Computed values

Q: What does vdW-DF3-opt2 give for defect chalcopyrite ZnIn₂Te₄?
A: The calculated energy gap is 0.76 eV.
Experimentally, it has a band gap of 1.4 eV (roughly, a direct gap, at an unstated temperature, by optical absorption).

Task: estimate the RPBE result for kyawthuite (BiSbO₄).
Answer: unit cell dimension a 12.299 angstrom, b 5.012 angstrom, lattice parameter c 5.752 angstrom and angle between the a and c axes 101.81 degrees
Experiment gives BiSbO4 (C2/c) b = 4.878 Å (single crystal, single-crystal XRD, on the paper's own axes).

Task: estimate the G0W0@r²SCAN result for Bi7O5F11 (C2) (on the r2SCAN structure).
Answer: calculated energy gap 6.03 eV
As measured, it has a band gap of 4.05 eV (UV-vis diffuse reflectance).

Task: estimate the MS2 result for L12 FeNi₃.
Answer: local spin moment on Fe 3.05 μB and local spin moment on Ni 0.86 μB
Measurements on it find an ordered moment of 2.99 μB (Cu3Au type, for Fe, ordered state) and an ordered moment of 0.62 μB (Cu3Au type (L1_2), for Ni, 298 K, neutron diffraction and magnetization).

Task: estimate the PET-OMATPES (a learned potential that was trained on r²SCAN), at its own relaxed structure and not DFT's result for ThS (Fm-3m, cubic).
Answer: V/N 23.4 Å³ per atom
In experiments on ThS (Fm-3m), the volume is 22.93 Å³/atom (diffraction).

Task: estimate the DFT-PBE result for CdCl2-type NiCl2 (R-3m) (remark: of the electrons alone, at long wavelengths).
Answer: index of refraction 2.05 and birefringence 0.621

Q: What does DFT-PBE give for thortveitite-type Mn₂P₂O₇?
A: The local spin moment on Mn is 4.15 μB.

Task: estimate the optB86b-vdW result for double perovskite Ba₂NiWO₆.
Answer: unit cell dimension a 8.062 angstrom
As measured, it has a = 8.075 Å (polycrystal, powder X-ray diffraction).

Q: What does PBE0 give for MgNb2O6 (Pbcn)?
A: The V/N is 11.3 Å³ per atom.
When it is measured, the volume is 11.31 Å³/atom (diffraction).

Q: What does DFT-HSE06 give for Rb₄Ge(P₂S₆)₂ (C2/c, monoclinic)?
A: The calculated energy gap is 3.40 eV.
Experimentally, Rb4Ge(P2S6)2 (monoclinic) has a band gap of 3.0 eV.

Q: What does PBE+D3 give for TbMnO3 (Pnma)?
A: The unit cell dimension a is 5.876 angstrom, the b is 7.351 angstrom and the lattice parameter c is 5.256 angstrom.
In experiments on it, a = 5.302, b = 5.856, c = 7.4 Å (orthorhombic distorted perovskite, 300 K, Pbnm setting, powder neutron diffraction, on the paper's own axes).

Task: estimate the RPBE result for Nb3Au (Pm-3n).
Answer: magnetic moment per atom 0.00 μB/atom

Q: What does r²SCAN+rVV10 give for B1 CaS?
A: The calculated energy gap is 2.74 eV.
In experiments on CaS (Fm-3m), the band gap is 4.43 eV (roughly, an indirect gap between Γ and X, at an unstated temperature).

Task: estimate the r²SCANh result for pyrochlore La₂Hf₂O₇.
Answer: calculated energy gap 5.75 eV
When La2Hf2O7 (Fd-3m) is measured, the band gap is 5.6 eV (film, photoconductivity).

Q: What does RPBE give for YAG (Y₃Al₅O₁₂) (Ia-3d, cubic)?
A: The G_iso is 97.8 GPa, the tensile modulus (isotropic) is 243 GPa, the polycrystalline Poisson's ratio ν is 0.242, the C11 is 280 GPa, the C12 is 95.0 GPa and the C13 is 95.0 GPa.
Measurements on it find a shear modulus of 113 GPa, a Young's modulus of 283.6 GPa (ceramic), a Poisson's ratio of 0.25 (single crystal, 295 K, from measured single-crystal elastic constants), a C11 of 334 GPa (295 K) and a C12 of 111.2 GPa (295 K).

Q: What does r²SCAN+rVV10 give for perovskite KCoF3 (Pm-3m)?
A: The unit cell dimension a is 4.032 angstrom.
In the lab, it shows a = 4.069 Å (cubic perovskite, single crystal, 293 K, X-ray diffraction).